First-principles data

ilmenite-type MnNiO3 was studied in DFT-PBE (remark: not the ground state), where its a equals 4.959 Å, its c-axis length equals 13.66 Å, its mass per unit volume equals 5.533 g/cc, its mean NN distance equals 1.936 Å, its shortest Mn–neighbor distance in the first coordination shell equals 1.918 Å and its maximum distance from Mn to its first-shell neighbors equals 1.949 Å. Measurements on it find a = 4.905, c = 13.582 Å (ilmenite).
Li6NbAsO8 [P2, No. 3] (+3% uniaxial strain along [010], other dimensions held) was studied in DFT-PBEsol (remark: doubtful), where its hole eff. mass (directional harmonic avg.) equals 1.913 m_0.
RuNi2Si6 [P-3m1, No. 164] was studied in DFT-PBEsol, where its formation enthalpy equals -0.4 eV/atom.
Within DFT (r2SCAN), PbSnSe2 [R-3m, No. 166] (+2.4% uniaxial strain along [11-20]) is found to have a calculated bandgap of 0.0 eV.
TaWN2 [Imm2, No. 44] was studied in DFT-PBEsol (remark: doubtful: it includes the strain energy of another functional's geometry), where its formation enthalpy equals -0.8 eV/atom.
ordered In0.5Ga0.5Te [I4/mcm, No. 140] was studied in DFT-PBEsol, where its average volume per atom equals 28 Å3/atom.
Cu2NF [P-4m2] (+2.4% uniaxial strain along [110]) was studied in DFT-PBE, where its calculated bandgap equals 0.0 eV.
EuPb3 [P4/mmm, No. 123] was studied in DFT-PBEsol (remark: doubtful: the k-mesh, or the interpolation on it, may be too coarse), where its mean NN distance equals 3.428 Å, its a equals 4.864 Å and its c-axis length equals 4.831 Å.
Within DFT (r2SCAN), Cd3B2Ge3C2 [P-6m2, No. 187] (at 3 GPa) is found to have an electronic DOS in a window of about ±0.2 eV centered on the Fermi energy of 0.310 states/eV per atom.
Within DFT-PBE, PtWS2Te2 [P3m1, No. 156] is found to have an electronic DOS in a window of about ±0.2 eV centered on the Fermi energy of 0.511 states/eV per atom.
Within DFT-PBE, HfGe2SiO8 [P3, No. 143] (+2.4% biaxial strain in the (0001) plane) is found to have an average volume per atom of 21 Å3/atom.
In4Te2SeS [P3m1] was studied in SevenNet-l3i5+D3(BJ) (machine-learned potential) (remark: without LO-TO splitting), where its highest Γ-point phonon frequency equals 231 1/cm.
ordered Ti0.375Hf0.25Zr0.375Si [Pmm2, No. 25] was studied in DFT (r2SCAN), where its electronic DOS in a window of about ±0.4 eV centered on the Fermi energy equals 0.481 states/eV per atom.
Within DFT-PBE, Zr3GeO8 [I-42m] is found to have an average volume per atom of 11 Å3/atom. When Zr3GeO8 (I-42m) is measured, the volume is 10.91 Å³/atom (diffraction).
A nanosheet of PbSnI6 (+1.2% biaxial strain in its plane) was studied in DFT-PBEsol (remark: doubtful), where its me* equals 1.41 m_0.
IrIn6Si2O8 [Fm-3m, No. 225] (on the lattice of IrIn6Ge2O8) was studied in DFT-PBE, where its mean NN distance equals 2.006 Å and its Si-site bond length averaged over the 4 nearest neighbours equals 1.686 Å.
Within GLLB-SC, 2H-tungsten diselenide (-1% biaxial strain in the (0001) plane) (remark: doubtful) is found to have a hole eff. mass (directional harmonic avg.) of 0.885 m_0. Measurements on WSe2 (monolayer, P63/mmc) find a hole mass of 0.45 m_e (monolayer, temperature dependence of Shubnikov-de Haas oscillation amplitude).
Within DFT (LDA), ScTiO3 [R-3c, No. 167] is found to have an average volume per atom of 10 Å3/atom.
Within DFT-PBE, RuRh [R-3m] is found to have an average volume per atom of 14 Å3/atom.
Co2ZrSi6 [P-3m1] (-1% biaxial strain in the (11-20) plane) was studied in DFT-PBE, where its average volume per atom equals 15 Å3/atom.
copper niobium sulfide [P-43m, No. 215] (on the lattice of Cu3VS4) was studied in hybrid DFT (HSE06), where its calculated minimum direct energy gap equals 3.114 eV.
Within DFT-PBEsol, WNbO4 [Cmmm, No. 65] (+3% biaxial strain in the (001) plane) is found to have an a of 7.187 Å, a unit-cell parameter b of 7.249 Å, a c-axis length of 2.710 Å, a mass per unit volume of 8.017 g/cc, a mean NN distance of 2.027 Å and a shortest O–neighbor distance in the first coordination shell of 1.993 Å.
calcium hexaboride [Pm-3m, No. 221] was studied in AM05, where its isotropic aggregate VP equals 10.34 km/s, its S-wave velocity of the polycrystalline material equals 5.838 km/s and its θD^el equals 894.9 K. Experimentally, it has a Debye temperature of 700 K (diffraction, x-ray).
Ba2ZnTeO6 [Fm-3m, No. 225] was studied in DFT-PBEsol (remark: doubtful), where its calculated bandgap equals 0.7 eV. In experiments on Ba2ZnTeO6 (12-layer polytype, R-3m), the band gap is 3.52 eV (powder, UV-visible absorption).